First-principles data

With HSE06, we obtain for ferroelectric lithium metatantalate (R3c) a mean atomic volume of 10.5 Å3/atom. Measurements on it find a volume of 10.57 Å³/atom (293 K, diffraction). Calculations on MnZrO3 (R3c) with PET-OMat-S (machine-learned potential) yield a lowest zone-center optical phonon frequency (negative if imaginary) of 133.4 cm⁻¹. Calculations on RhPtNiGa (F-43m) (+2.25% biaxial strain in the (110) plane, other dimensions held) with HSE06 yield a net spin moment of 0.41 Bohr magnetons per atom. With r2SCAN, we obtain for TaCoCu2 (Pmmn) a mass density of 12.10 g/cm^3, an avg. NN distance r_NN of 2.453 Å, a unit-cell parameter a of 4.313 Å, a unit-cell edge length b of 4.923 Å, a c-axis lattice parameter of 4.742 Å and an average Co-site bond length (12 nearest neighbors) of 2.616 Å. With r2SCAN, we obtain for Ba2LuRuO6 (P4/mmm) (remark: doubtful) a spin polarisation in the vicinity of the Fermi level of 14.26 %. With r2SCAN, we obtain for Y2RuZnC (P4/mmm) (-2% biaxial strain in the (100) plane) a c-axis lattice parameter of 3.793 Å, a mass density of 6.446 g/cm^3, an avg. NN distance r_NN of 2.358 Å, a minimum distance from C to its nearest neighbors of 1.896 Å, a longest C bond length in the first coordination shell of 1.896 Å and a strain perpendicular to the (100) plane of 0.693 %. Calculations on Y3Cu4Al2 (C2/m) with r2SCAN yield a density of states within about 0.2 eV of the Fermi energy of 0.619 states/eV per atom. With r2SCAN+D3(BJ), we obtain for CdGeO3 (R-3c) an electron band mass of 0.21 m₀. With LDA, we obtain for MgZrZn (P4/nmm) a density of states within about 0.2 eV of the Fermi energy of 0.582 states/eV per atom. Calculations on W2Ru5Ni (Amm2) with PET-MAD-S 1.6 (machine-learned potential) yield a mean atomic volume of 13.6 Å3/atom. Calculations on C2H6Hg2O6S2 (C2/c) (at 4.5 GPa) with MACE-MPA-0+D3(BJ) (machine-learned potential) (remark: without LO-TO splitting) yield a highest phonon wavenumber at q = 0 (without LO–TO splitting) of 3123 cm⁻¹. Calculations on Ag2ZnSnS4 (I-42m) with AK13 yield a median optical transition energy of 6.243 eV. With HSE06, we obtain for Hf2IrRhCo2Ga2 (P-4m2) a net spin moment of 0.25 Bohr magnetons per atom. With vdW-DF2, we obtain for BaLaFeSnO6 (Pc) (spins alternating (001) planes) a net spin moment of 0.00 Bohr magnetons per atom. Calculations on KMg4PAs2 (P4/mmm) (at 1 GPa) with HSE06 yield an electron band mass of 0.38 m₀. Calculations on Pb4Sn2STe5 (P3m1) with PBEsol yield a C33 of 67.42 GPa, a C44 of 45.78 GPa, a ν (Hill average) of 0.255, a polycrystalline P-wave velocity of 3.304 km/s, a S-wave velocity of the polycrystalline material of 1.895 km/s and a Θ_D (elastic) of 199.0 K.